First-principles data

With r2SCAN, we obtain for delafossite InAgO2 (No. 166) an average linear thermal expansion coefficient at 300 K of 6.3 ×10⁻⁶ K⁻¹, a mean CLTE, 300 K to 1000 K of 7.5 ×10⁻⁶ K⁻¹, a coefficient of thermal expansion at 300 K in the full quasiharmonic approximation of 6.5 ×10⁻⁶ K⁻¹, a mode-averaged Grüneisen parameter ⟨γ⟩ at T = 300 K of 0.98, a (∂P/∂T)_V at 300 K of 2.3 MPa/K and a ΔV_ZP/V_static of 0.63 % of volume.
Calculations on ScCu2O4 (No. 88) with r2SCAN yield an average linear thermal expansion coefficient at 300 K of 7.9 ×10⁻⁶ K⁻¹, a mean CLTE, 300 K to 1000 K of 9.4 ×10⁻⁶ K⁻¹, a coefficient of thermal expansion at 300 K in the full quasiharmonic approximation of 8.1 ×10⁻⁶ K⁻¹, a mode-averaged Grüneisen parameter ⟨γ⟩ at T = 300 K of 1.33, a (∂P/∂T)_V at 300 K of 4.2 MPa/K and a ΔV_ZP/V_static of 0.79 % of volume.
Calculations on BaZnGe (P63/mmc) with r2SCAN yield an average linear thermal expansion coefficient at 300 K of 15.0 ×10⁻⁶ K⁻¹, a coefficient of thermal expansion at 300 K in the full quasiharmonic approximation of 16.1 ×10⁻⁶ K⁻¹, a mode-averaged Grüneisen parameter ⟨γ⟩ at T = 300 K of 1.37, a (∂P/∂T)_V at 300 K of 2.0 MPa/K, a ΔV_ZP/V_static of 0.39 % of volume and a mean atomic volume V_at (T = 300 K) of 28.03 Å³/atom. As measured, it has a volume of 27.68 Å³/atom (diffraction).
With r2SCAN, we obtain for Ni2HfSi2 (No. 139) an average linear thermal expansion coefficient at 300 K of 9.0 ×10⁻⁶ K⁻¹, a mean CLTE, 300 K to 1000 K of 9.8 ×10⁻⁶ K⁻¹, a coefficient of thermal expansion at 300 K in the full quasiharmonic approximation of 9.5 ×10⁻⁶ K⁻¹, a mode-averaged Grüneisen parameter ⟨γ⟩ at T = 300 K of 1.84, a (∂P/∂T)_V at 300 K of 5.0 MPa/K and a ΔV_ZP/V_static of 0.51 % of volume.
With r2SCAN, we obtain for BaZn2Sn2 (P4/nmm) an average linear thermal expansion coefficient at 300 K of 18.1 ×10⁻⁶ K⁻¹, a coefficient of thermal expansion at 300 K in the full quasiharmonic approximation of 19.9 ×10⁻⁶ K⁻¹, a thermal expansivity due to electrons of 0.1 ×10⁻⁶ K⁻¹, a mode-averaged Grüneisen parameter ⟨γ⟩ at T = 300 K of 1.69, a (∂P/∂T)_V at 300 K of 2.7 MPa/K and a ΔV_ZP/V_static of 0.43 % of volume.
With r2SCAN, we obtain for VS (P63/mmc) an average linear thermal expansion coefficient at 300 K of 10.1 ×10⁻⁶ K⁻¹, a mean CLTE, 300 K to 1000 K of 11.1 ×10⁻⁶ K⁻¹, a coefficient of thermal expansion at 300 K in the full quasiharmonic approximation of 10.5 ×10⁻⁶ K⁻¹, a mode-averaged Grüneisen parameter ⟨γ⟩ at T = 300 K of 1.22, a (∂P/∂T)_V at 300 K of 2.8 MPa/K and a ΔV_ZP/V_static of 0.65 % of volume.
Calculations on perovskite IrSrO3 (No. 62) with r2SCAN yield an average linear thermal expansion coefficient at 300 K of 6.6 ×10⁻⁶ K⁻¹, a coefficient of thermal expansion at 300 K in the full quasiharmonic approximation of 6.9 ×10⁻⁶ K⁻¹, a thermal expansivity due to electrons of -0.1 ×10⁻⁶ K⁻¹, a mode-averaged Grüneisen parameter ⟨γ⟩ at T = 300 K of 1.30, a (∂P/∂T)_V at 300 K of 3.7 MPa/K and a ΔV_ZP/V_static of 0.66 % of volume.
Calculations on Th3P4-type La3Se4 with r²SCAN+rVV10 yield an average linear thermal expansion coefficient at 300 K of 15.3 ×10⁻⁶ K⁻¹, a mean CLTE, 300 K to 1000 K of 15.8 ×10⁻⁶ K⁻¹, a coefficient of thermal expansion at 300 K in the full quasiharmonic approximation of 16.8 ×10⁻⁶ K⁻¹, a thermal expansivity due to electrons of 0.2 ×10⁻⁶ K⁻¹, a mode-averaged Grüneisen parameter ⟨γ⟩ at T = 300 K of 2.06 and a (∂P/∂T)_V at 300 K of 3.2 MPa/K.
With r2SCAN, we obtain for scheelite VLuO4 an average linear thermal expansion coefficient at 300 K of 6.7 ×10⁻⁶ K⁻¹, a mean CLTE, 300 K to 1000 K of 7.8 ×10⁻⁶ K⁻¹, a coefficient of thermal expansion at 300 K in the full quasiharmonic approximation of 6.9 ×10⁻⁶ K⁻¹, a mode-averaged Grüneisen parameter ⟨γ⟩ at T = 300 K of 1.20, a (∂P/∂T)_V at 300 K of 3.2 MPa/K and a ΔV_ZP/V_static of 0.60 % of volume. Experiment gives VLuO4 (zircon, I41/amd) a linear thermal expansion coefficient of 6.34 10⁻⁶/K (298 to 1273 K, average over axes, high-temperature XRD).
With r2SCAN, we obtain for SnS2 (No. 227) an average linear thermal expansion coefficient at 300 K of 9.2 ×10⁻⁶ K⁻¹, a mean CLTE, 300 K to 1000 K of 9.8 ×10⁻⁶ K⁻¹, a coefficient of thermal expansion at 300 K in the full quasiharmonic approximation of 9.4 ×10⁻⁶ K⁻¹, a mode-averaged Grüneisen parameter ⟨γ⟩ at T = 300 K of 0.77, a (∂P/∂T)_V at 300 K of 1.2 MPa/K and a ΔV_ZP/V_static of 0.47 % of volume.
With r2SCAN, we obtain for Cr5B3 (No. 140) an average linear thermal expansion coefficient at 300 K of 6.0 ×10⁻⁶ K⁻¹, a mean CLTE, 300 K to 1000 K of 7.4 ×10⁻⁶ K⁻¹, a coefficient of thermal expansion at 300 K in the full quasiharmonic approximation of 6.1 ×10⁻⁶ K⁻¹, a thermal expansivity due to electrons of 0.1 ×10⁻⁶ K⁻¹, a mode-averaged Grüneisen parameter ⟨γ⟩ at T = 300 K of 1.57 and a (∂P/∂T)_V at 300 K of 5.4 MPa/K. Measurements on it find a linear thermal expansion coefficient of 13.7 10⁻⁶/K (Cr5B3 type).
With r2SCAN, we obtain for chi-Co3W an average linear thermal expansion coefficient at 300 K of 8.7 ×10⁻⁶ K⁻¹, a mean CLTE, 300 K to 1000 K of 9.3 ×10⁻⁶ K⁻¹, a coefficient of thermal expansion at 300 K in the full quasiharmonic approximation of 9.2 ×10⁻⁶ K⁻¹, a mode-averaged Grüneisen parameter ⟨γ⟩ at T = 300 K of 1.91, a (∂P/∂T)_V at 300 K of 6.4 MPa/K and a ΔV_ZP/V_static of 0.44 % of volume.
Calculations on perovskite YGaO3 (Pnma) with r2SCAN yield an average linear thermal expansion coefficient at 300 K of 8.2 ×10⁻⁶ K⁻¹, a mean CLTE, 300 K to 1000 K of 9.7 ×10⁻⁶ K⁻¹, a coefficient of thermal expansion at 300 K in the full quasiharmonic approximation of 8.5 ×10⁻⁶ K⁻¹, a mode-averaged Grüneisen parameter ⟨γ⟩ at T = 300 K of 1.63, a (∂P/∂T)_V at 300 K of 4.8 MPa/K and a ΔV_ZP/V_static of 0.75 % of volume.
With r²SCAN+rVV10, we obtain for stannite-type SnHgCu2Te4 an average linear thermal expansion coefficient at 300 K of 9.4 ×10⁻⁶ K⁻¹, a mean CLTE, 300 K to 1000 K of 9.8 ×10⁻⁶ K⁻¹, a coefficient of thermal expansion at 300 K in the full quasiharmonic approximation of 10.0 ×10⁻⁶ K⁻¹, a thermal expansivity due to electrons of 0.1 ×10⁻⁶ K⁻¹, a mode-averaged Grüneisen parameter ⟨γ⟩ at T = 300 K of 1.07 and a (∂P/∂T)_V at 300 K of 1.4 MPa/K.
With r2SCAN, we obtain for AlGa3O6 (No. 148) an average linear thermal expansion coefficient at 300 K of 6.6 ×10⁻⁶ K⁻¹, a mean CLTE, 300 K to 1000 K of 8.3 ×10⁻⁶ K⁻¹, a coefficient of thermal expansion at 300 K in the full quasiharmonic approximation of 6.8 ×10⁻⁶ K⁻¹, a mode-averaged Grüneisen parameter ⟨γ⟩ at T = 300 K of 1.46, a (∂P/∂T)_V at 300 K of 4.6 MPa/K and a ΔV_ZP/V_static of 0.82 % of volume.
With r2SCAN, we obtain for FeB-type TiB an average linear thermal expansion coefficient at 300 K of 6.0 ×10⁻⁶ K⁻¹, a mean CLTE, 300 K to 1000 K of 7.6 ×10⁻⁶ K⁻¹, a coefficient of thermal expansion at 300 K in the full quasiharmonic approximation of 6.1 ×10⁻⁶ K⁻¹, a thermal expansivity due to electrons of 0.1 ×10⁻⁶ K⁻¹, a mode-averaged Grüneisen parameter ⟨γ⟩ at T = 300 K of 1.34 and a (∂P/∂T)_V at 300 K of 3.8 MPa/K. As measured, it has a linear thermal expansion coefficient of 8.6 10⁻⁶/K.